Ba2Ge5Si3O18 in P-6 / DFT-r2SCAN / Si 3p electron count per atom (filled states) 0.9 / silicon 3p band centre (filled states only, valence band top at zero) -4.58 eV / O 2p electron count per atom (filled states) 5.1 / oxygen 2p band centre (filled states only, valence band top at zero) -2.63 eV
PdPt4S8 in R-3m, rhombohedral / DFT-r2SCAN / imaginary dielectric function ε_2 (interband only) at 3 eV 13 / imaginary dielectric function ε_2 (interband only) at 5 eV 4.4
C12H7Br2N in P2_1, monoclinic / r2SCAN+rVV10 / volume per atom 11.3 Å³/atom; vs measured: volume = 11.95 Å³/atom (296 K, diffraction)
GdZn3 in Cmcm / DFT-r2SCAN / volume magnetization μ_0M 1.20 T / spin polarisation P(E_F) -34 %